Computed values

Formula  Space group  Case  experiment  Theory  Remark  Result
Cs5AgSe2S  Cm  -  -  PBE  -  mean nearest-neighbor distance dNN(Se) 2.693 Å; mean nearest-neighbor distance dNN(S) 2.522 Å
zinc blende indium phosphide  -  (110)-oriented surface, 10.5 Å film  ionisation energy 5.68 eV (single crystal, (110) face, photoelectric threshold)  PBE  -  valence band maximum below the vacuum level 5.18 eV
ferroelectric LiNbO3  R3c  neutral Nb vacancy, 40-atom cell, from the pure elements  -  PBE  -  formation energy E_f 16.67 eV
alpha-alumina  R-3c  Ga replacing Al (Ga_{Al}), 1 in 16  undoped Al2O3 (R-3c): band gap 8.8 eV  mBJ  -  calculated largest energy gap near the Fermi level 7.636 eV; calculated energy of the lowest unoccupied state relative to the highest occupied state 7.636 eV
PtNiSi2  Pmc21  (010)-oriented surface, 17.6 Å film  -  rVV10  -  WF 4.89 eV
ordered Sn0.5Ge0.5O2  Cmmm  -  -  PBE+D3  doubtful: it includes the strain energy of another functional's geometry  ΔEf -1.69 eV/atom
Li2GaPTe  P4/mmm  Se replacing P (Se_{P}), 1 in 5  -  PBEsol  -  density of states within about 0.4 eV of the Fermi energy 0.227 states/eV per atom
bismuth  -  thin (11-20)-oriented layer, about 12 Å thick, with Sb for the outermost Bi  -  HSE06  doubtful: the step to a band edge, which was taken from another method's bands, may not hold here  calculated bandgap energy 0.00 eV
PtNiSi  Imm2  Co replacing Ni (Co_{Ni}), under +3% of biaxial strain in the (110) plane, 1 in 8  -  PBEsol  -  a-axis length 3.720 Å; b lattice parameter 3.990 Å; length of lattice vector c 5.642 Å; average bond length at the dopant site (10 nearest neighbors) 2.607 Å; ΔV_atom/V_atom -0.184 %
ZrSiC2  P3m1  -  -  PBEsol  -  atomic volume 13.1 Å³/atom
TiV3Al2C2  P3m1  -  -  revPBE  -  density of states within about 0.2 eV of the Fermi energy 0.487 states/eV per atom
monoclinic ZrO2  P21/c  S substituting for O (4-fold site), 1 in 16  -  PBE  -  ΔE_sub 4.43 eV
TaNb2C3  I4/mmm  (001) surface, 6.7 Å film  -  PBE  -  surface energy σ 1.49 J m⁻²
zinc blende magnesium selenide  F-43m  (110)-oriented surface, 12.6 Å film  -  PBE  doubtful: it includes the strain energy of another functional's geometry  surface energy σ 0.45 J m⁻²
LiInO2  I41/amd  (001) surface, 4.6 Å film  -  PBE  -  electron affinity χ 4.52 eV
W2Mo2Te3Se5  -  2D sheet  -  PBEsol  -  mean distance to the closest neighbouring atom 2.578 Å; separation of the outermost nuclei along the surface normal 3.742 Å; a-axis length 6.557 Å; b lattice parameter 12.26 Å; average distance from Te to its 3 nearest neighbors 2.792 Å; average distance from Se to its 3 nearest neighbors 2.532 Å
scandium(III) selenide  Pnma  (010)-oriented surface, 7.6 Å film  -  r2SCAN  -  electron affinity χ 4.57 eV
ordered WS1.25Se0.75  P3m1  Cl replacing S (Cl_{S}) (site 4 of 5), 1 in 15  -  PBE+D3(BJ)  -  ΔE_sub 1.67 eV
InS  Pnnm  (010) surface, 5.3 Å film  -  r2SCAN  -  WF 4.82 eV
Cu2ZnSnSe3S  P1  -  -  PBEsol  -  average distance from Se to its 4 nearest neighbors 2.458 Å
cubic cadmium selenide  F-43m  (110)-oriented surface, 8.7 Å film  -  PET-MAD-S 1.6 (machine-learned potential)  -  surface energy σ 0.35 J m⁻²
CrReO4  P-43m  -  CrReO4 (C2/m): ordered moment 1.91 μB (for Cr, 2 K, neutron powder diffraction)  MS2  -  largest local magnetic moment (spin contribution) 3.746 μ_B
In4Al2As3Sb3  P1  -  -  HSE06  -  calculated energy of the lowest unoccupied state relative to the highest occupied state 0.081 eV
sodium tantalate  R3c  -  NaTaO3 (orthorhombic perovskite, Pnma): formation enthalpy -1378 kJ/mol, or -2.856 eV/atom (powder, 298 K, oxide melt solution calorimetry with thermochemical cycle)  PBE  doubtful: it includes the strain energy of another functional's geometry  ΔEf -2.73 eV/atom